Crystal, Space group, System, Functional, Result, experimental value
tetragonal Ta₂WMo₂, "I4mm, tetragonal", -0.75% biaxial strain in the (001) plane, DFT-PBEsol, cell volume per atom 16 Å³/atom, -
rhombohedral GaAlO₃, "R3c, rhombohedral", "+1.5% biaxial strain in the (0001) plane, other dimensions held", DFT (LDA), calculated minimum vertical band gap 3.670 eV, "GaAlO3 (alloy, R-3c): band gap 6.45 eV (film, XPS energy-loss onset)"
KAuSeO6, P312, at 8 GPa, HSE06@PBE, calculated VBM–CBM gap 3.1 eV, -
monoclinic ordered Ge₀.₅Si₀.₅P, "Cm, monoclinic", +1.5% biaxial strain in the (010) plane, DFT-PBEsol, lattice parameter a 6.612 Å; unit-cell parameter b 3.434 Å; c-axis lattice parameter 6.633 Å; crystal density 3.981 g cm⁻³; ⟨d_NN⟩ 2.362 Å; minimum first-shell coordination distance d_min of Si 2.330 Å, -